[MACE-MPA-0 (machine-learned potential)] Ag5AsBr2 in R-3m (remark: without LO-TO splitting): highest optical phonon frequency at Γ = 189 1/cm
[DFT-PBEsol] Cu₂CaGeSe₄ in I4̄, tetragonal (remark: doubtful: the gap is so narrow that the bands may be inverted): CBM effective mass = 0.07 m₀
[PET-OMat-S (machine-learned potential)] NiPdTi₂Si₄ in Pm, monoclinic, under 4.5 GPa: volume = 13.9 Å³/atom
[PBE+D3(BJ)] 8H-SiC in P63mc, +1.5% biaxial strain in the (0001) plane, other dimensions held: computed minimum direct band gap = 3.104 eV; vs observed: unstrained SiC (cubic, F-43m): smallest direct gap = 6.0 eV (300 K)
[DFT-PBE] Y₄LaN₅ in R3̄m, rhombohedral: G_Hill = 105.2 GPa, Hill Young's modulus EH = 255.7 GPa, elastic stiffness constant C11 = 286.6 GPa, elastic stiffness constant C12 = 79.19 GPa, elastic stiffness constant C13 = 78.27 GPa
[HSE06@PBE] Ca2CdZnO4 in Pm: computed band gap Eg = 2.88 eV
[DFT-PBE] indium antimonide (InSb), under 2 GPa (remark: without LO-TO splitting): highest optical phonon frequency at Γ = 175 1/cm; vs observed: InSb (zincblende, F-43m) at ambient pressure: highest zone-centre phonon = 179.6 cm⁻¹ (300 K, polarized micro-Raman)
[DFT-PBE] Mo₂SeTe₃ in P3m1, trigonal, (0001) biaxial strain, ε = -2.25% (remark: doubtful): orientationally averaged effective hole mass (harmonic average) = 0.673 m₀
[DFT-PBEsol] Cu₃KO₂ in R3̄m, rhombohedral, under 2.5 GPa: volume = 15.6 Å³/atom
[DFT-r2SCAN] MoSb in Pm3̄m, cubic: N(EF) = 0.836 states/eV per atom, average electron speed at the Fermi level = 5.078 10⁵ m/s, G_Hill = 91.20 GPa, Hill Young's modulus EH = 232.7 GPa, elastic stiffness constant C11 = 300.5 GPa, elastic stiffness constant C12 = 109.4 GPa
[DFT-PBEsol] AlCdHg₄Sr₂ in R3̄m, rhombohedral, lattice parameters set to Sr₂Hg₄CdIn values: density of states within about 0.2 eV of the Fermi energy = 0.456 states/eV per atom
[PBE+D3] InCuCs₂Br₆ in I4/mmm, tetragonal, (110) biaxial strain, ε = +0.75%: computed band gap Eg = 0.71 eV
[MACE-MPA-0 (machine-learned potential)] Ca2TiSnO6 in P4/mmm: lowest ω_opt(Γ) (< 0 if imaginary) = -217.1 1/cm
[HSE06@PBE] GaBAs₂ in P4̄m2, tetragonal: computed band gap Eg = 1.01 eV
[DFT-PBE] NbTa₂Hf₃C₆ in C2/m, monoclinic: minimum distance from Hf to its nearest neighbors = 2.296 Å, distance from hafnium to the furthest atom in its first coordination sphere = 2.310 Å
[SevenNet-0 (machine-learned potential)] Hg₂SSe in R3̄m, rhombohedral: elastic stiffness constant C11 = 69.28 GPa, elastic stiffness constant C12 = 49.31 GPa, elastic stiffness constant C13 = 40.96 GPa, elastic stiffness constant C33 = 79.13 GPa, elastic stiffness constant C44 = 4.42 GPa
[DFT-PBEsol] TiSi₂O₆ in C222, orthorhombic, ε_[100] = +2%, uniaxial: a-axis length = 5.257 Å, lattice constant b = 9.399 Å, cell length c = 5.759 Å, density = 2.334 g/cm³, average distance from each atom to its closest neighbor = 1.645 Å, minimum distance from Si to its nearest neighbors = 1.624 Å
[DFT-r2SCAN] CuZrSi₂ in P4/nmm, tetragonal, (001) biaxial strain, ε = -3%: volume = 15.0 Å³/atom
[mBJ] Al₃ScZn₂O₈ in R3̄m, rhombohedral: orientationally averaged effective hole mass (harmonic average) = 1.284 m₀
[DFT-PBEsol] Zn₂Mg₃O₅ in R3̄m, rhombohedral, ε_[0001] = -1.5%, uniaxial: mean strain normal to the load axis = 0.341 %
[DFT-PBE] WMoN2 in C2/m: formation energy per atom = -0.31 eV atom⁻¹
[DFT-PBEsol] Ge₅Si₃ in Cm, monoclinic, ε_[100] = +3%, uniaxial: a-axis length = 13.49 Å, lattice constant b = 3.941 Å, cell length c = 6.809 Å, density = 4.176 g/cm³, average distance from each atom to its closest neighbor = 2.413 Å, minimum distance from Si to its nearest neighbors = 2.385 Å
[DFT (LDA)] In₃As₂Sb in I4̄m2, tetragonal: lowest ω_opt(Γ) (< 0 if imaginary) = 41.27 1/cm
[SevenNet-0 (machine-learned potential)] AlGaInP₃ in Cm, monoclinic, ε_[010] = -4.5%, uniaxial: volume = 22.1 Å³/atom